Computed values

formula & symmetry & system & theory & remark & result & measured \\
\hline
1T-TiTe$_{2}$ & #164 & atomically thin sheet, number of layers: 5 & LDA & - & energy of cleavage 0.47 J m-2 & - \\
rock-salt TaC(110) surface & #225 & 7.9-Å-thick slab & GGA-PBEsol & - & work function 4.11 eV & TaC (Fm-3m): work function = 3.93 eV (298 K) \\
MoSSe & Pnma & sheet, 2 layers & r²SCAN+D3(BJ) & - & CBM depth below vacuum 4.13 eV & - \\
SrNiO2 & Cmcm & (001) surface, 3.7 Å film & LDA & doubtful: it includes the strain energy of another functional's geometry & surface energy σ 1.41 J m-2 & - \\
Mg$_{2}$GeSiO$_{6}$ & #146 & neutral Ge$_\text{Mg}$ center (site 2 of 2), vs. pure elements, 40 atoms/cell & PBEsol+D3(BJ) & doubtful: it includes the strain energy of another functional's geometry & ΔE$_{f}$ 5.80 eV & - \\
MnP-type PtGe & - & - & GGA-PBE & - & length of lattice vector a 5.820 Å; b 3.752 Å; cell length c 6.177 Å; density ρ 13.18 g/cm3; mean nearest-neighbor separation 2.509 Å; shortest nearest-neighbor distance 2.509 Å & a = 5.732, b = 3.701, c = 6.088 Å (diffraction, on the paper's own axes) \\
α-PbO2-type GeO2 & Pbcn & (010) surface, 10.8 Å film & GGA-PBEsol & doubtful: it includes the strain energy of another functional's geometry & surface energy σ 1.61 J m-2 & - \\
NbTiZr & #187 & - & PET-OMAD-S (machine-learned potential) & - & excess enthalpy over a mechanical mixture of P$\bar{6}$m2 ZrTi$_{2}$ and P$\bar{6}$m2 ZrNb$_{2}$ 1.435 meV/atom & - \\
RuIr & R-3m & (11-20) surface, 8.0 Å film & GGA-PBEsol & - & work function 4.68 eV & - \\
CdMgSi$_{2}$As$_{4}$ & #82 & - & r²SCAN & - & formation energy per atom -0.32 eV/atom & - \\
Cu$_{8}$O$_{2}$SeS & #216 & - & GGA-PBEsol & doubtful: the cell and its end members may not have kept one structure & excess enthalpy over a mechanical mixture of P$\bar{4}$3m Cu$_{4}$OS and P$\bar{4}$3m Cu$_{4}$OSe 8.701 meV/atom & - \\
zinc-blende AlP(110) surface & #216 & 9.7-Å-thick slab & r²SCAN & - & calculated lowest direct band-gap energy E$_{dir}$ 1.581 eV & bulk AlP (zincblende, F-43m): smallest direct gap = 3.62 eV (298 K) \\
SnOS & #198 & Sc$_\text{Sn}$ center, 1 in every 8 substituted & GGA-PBEsol & - & length of lattice vector a 5.712 Å; average distance from the dopant site to its 3 nearest neighbors 2.087 Å; ΔV/V (per-atom volumes) -0.847 % & - \\
GeCrTe3 & - & Al substituting for Cr in a sheet, 25% Al & GGA-PBEsol & - & CBM depth below vacuum 4.54 eV & - \\
3R-GaSe & - & atomically thin sheet, number of layers: 2 & HSE06@PBE & - & calculated E$_{gap}$ 2.36 eV & GaSe (R3m): band gap = 2.3 eV (film, doped, 3 layers, 77 K, Scanning tunnelling spectroscopy) \\
ordered ZnS$_{0.5}$Se$_{0.5}$ & #156 & neutral V$_\text{Zn}$ center (next to 1 S and 3 Se), calculated in a cell of 36 atoms & PBE0 & - & calculated maximum gap around the Fermi energy 2.016 eV; net spin magnetisation per cell 2 Bohr magnetons; maximum local spin moment 0.292 Bohr magnetons & - \\
ZnCdSeTe & #160 & neutral Zn$_\text{Te}$ center, vs. pure elements, 28 atoms/cell & GGA-PBE & - & ΔE$_{f}$ 3.53 eV & - \\
K$_{3}$ZnH$_{5}$ & I4/mcm & - & HSE06 & - & calculated maximum gap around the Fermi energy 4.831 eV; calculated HOMO-LUMO energy gap ΔE$_{HL}$ 4.831 eV & - \\
B11 AgZr(110) surface & #129 & 4.9-Å-thick slab & r²SCAN & - & surface energy σ 1.54 J m-2 & - \\
monoclinic NiP$_{2}$(001) surface & - & 14.5-Å-thick slab & GGA-PBEsol & - & work function 5.04 eV & - \\
ordered Sb$_{2}$Se$_{1.5}$Te$_{1.5}$ & #6 & neutral Te$_\text{Se}$ center (site 1 of 6), vs. pure elements, 40 atoms/cell & LDA & doubtful: it includes the strain energy of another functional's geometry & ΔE$_{f}$ 0.21 eV & - \\
WN & P63mc & neutral N vacancy, 36-atom cell & GGA-PBE & - & near-Fermi-level density of states (DOS, window half-width ≈ 0.4 eV) 0.676 states/eV per atom & - \\
Zn$_{3}$Cd$_{2}$S$_{3}$Se$_{2}$(11$\bar{2}$0) surface & #160 & 5.9-Å-thick slab & LDA & - & surface energy σ 0.53 J m-2 & - \\
Nb$_{2}$TaC$_{3}$ & #10 & neutral V$_\text{Nb}$ center (site 3 of 3), vs. pure elements, 24 atoms/cell & MACE-MPA-0 (machine-learned potential) & - & ΔE$_{f}$ 4.58 eV & - \\
beta-Si$_{3}$N$_{4}$(0001) surface & #176 & 4.4-Å-thick slab & PBE0@PBE & - & calculated lowest direct band-gap energy E$_{dir}$ 3.443 eV & bulk Si3N4 (c (cubic), Fd-3m): band gap = 4.8 eV \\
CdBeSi$_{2}$P$_{4}$ & #82 & - & GGA-PBE & - & length of lattice vector a 5.396 Å; cell length c 10.53 Å & - \\
AlGa$_{4}$AsP$_{2}$Sb$_{2}$ & #8 & - & GGA-PBE & - & average distance between As and its 4 nearest neighbours 2.504 Å; average distance between P and its 4 nearest neighbours 2.425 Å & - \\
Ga$_{2}$ZnS$_{4}$ & #166 & atomically thin sheet, 1-layer & LDA & - & electron effective mass 0.18 m_e & - \\
ordered Hf$_{0.5}$Zr$_{0.5}$S$_{2}$ & #12 & - & HSE06@PBE & - & calculated lowest direct band-gap energy E$_{dir}$ 1.913 eV & - \\
TiZrHfSe$_{6}$ & #156 & Sc$_\text{Hf}$ center, 1 in every 4 substituted & optB88-vdW & doubtful: the average over energy may be far from the value at the Fermi level itself, and can even change the other way & near-Fermi-level density of states (DOS, window half-width ≈ 0.4 eV) 0.236 states/eV per atom & - \\
WS2 & P63/mmc & sheet, 2 layers & MACE-MPA-0+D3(BJ) (machine-learned potential) & - & energy of cleavage 0.49 J m-2 & - \\
hexagonal-diamond Ge(0001) surface & #194 & 13.2-Å-thick slab passivated with hydrogen & r²SCAN & - & ionisation energy 4.32 eV & - \\